Simulation summary

With r2SCAN+rVV10, we obtain for AlSiNSeF2 in Pm a volume of 15.1 Å³ per atom.
With r2SCAN meta-GGA, we obtain for Ti3W5Co2 in P4/mmm a volume of 15.0 Å³ per atom.
With r2SCAN+rVV10, we obtain for K4Mg2OsTaO6F6 in P3m1 a volume of 13.2 Å³ per atom.
Calculations on YIn2N3 in P3m1 with r2SCAN meta-GGA yield a volume of 15.3 Å³ per atom.
Calculations on SrGaS3 in P-1 with r2SCAN meta-GGA yield a volume of 23.6 Å³ per atom.
With r2SCAN meta-GGA, we obtain for TaSi in Pnma a volume of 15.2 Å³ per atom.
Calculations on SiO2 in Cmc21 with r2SCAN+rVV10 yield a volume of 16.6 Å³ per atom. In the lab, it shows a volume of 16.90 Å³/atom (150 K, diffraction).
Calculations on Fe4CuAl5 in P4/m with r2SCAN meta-GGA yield a volume of 12.6 Å³ per atom.
With r2SCAN meta-GGA, we obtain for Y4Ge in P21/c a volume of 29.7 Å³ per atom.
Calculations on L12 Fe3Au with r2SCAN meta-GGA yield a volume of 13.5 Å³ per atom.
Calculations on ScNi2Al2Si in P3m1 with r2SCAN meta-GGA yield a volume of 14.4 Å³ per atom.
With r2SCAN meta-GGA, we obtain for Mn2NiSb in F-43m a volume of 14.8 Å³ per atom.
Calculations on CrV3O6 in P1 with r2SCAN+U yield a volume of 10.0 Å³ per atom.
Calculations on LaRhSe in P213 with r2SCAN+rVV10 yield a volume of 22.7 Å³ per atom.
With r2SCAN+rVV10, we obtain for SnC in P-1 a volume of 18.5 Å³ per atom.
With r2SCAN+U, we obtain for MgAl4V3B4O16 in Pm a volume of 9.0 Å³ per atom.
Calculations on TiRu2O7 in P21/c with r2SCAN+rVV10 yield a volume of 10.7 Å³ per atom.
Calculations on BaYZr2O5N in P1 with r2SCAN meta-GGA yield a volume of 14.3 Å³ per atom.
Calculations on Ti3Mo in Immm with r2SCAN meta-GGA yield a volume of 16.6 Å³ per atom.
Calculations on Mg2Ta2O5 in P-3 with r2SCAN meta-GGA yield a volume of 11.2 Å³ per atom.
Calculations on Ni3SnTe4 in R-3m with r2SCAN+rVV10 yield a volume of 21.3 Å³ per atom.
With r2SCAN+U, we obtain for MnV4O5 in C2/m a volume of 10.2 Å³ per atom.
Calculations on GeTeSe4 in P1 with r2SCAN+rVV10 yield a volume of 29.1 Å³ per atom.
With r2SCAN meta-GGA, we obtain for defect chalcopyrite ZnGa2S4 a volume of 20.9 Å³ per atom.
Calculations on ordered W0.5Mo0.5N2 in Pm-3n (no spin) with r2SCAN meta-GGA yield a volume of 30.0 Å³ per atom.
Calculations on RuNb2O7 in Pnna with r2SCAN+rVV10 yield a volume of 11.5 Å³ per atom.
Calculations on Ti18Ga22N9 in C2/m (no spin) with r2SCAN meta-GGA yield a volume of 13.7 Å³ per atom.
Calculations on MnAu6Zn in C2/m with r2SCAN meta-GGA yield a volume of 16.8 Å³ per atom.
With r2SCAN+rVV10, we obtain for BiPtTiO6 in Pna21 a volume of 11.8 Å³ per atom.
With r2SCAN meta-GGA, we obtain for La2Mo2N5 in P4/mmm a volume of 13.6 Å³ per atom.
Calculations on Mg3GeO5 in P4/nmm with r2SCAN meta-GGA yield a volume of 11.1 Å³ per atom.
With r2SCAN+rVV10, we obtain for AgZn2InS4 in P3m1 a volume of 19.6 Å³ per atom.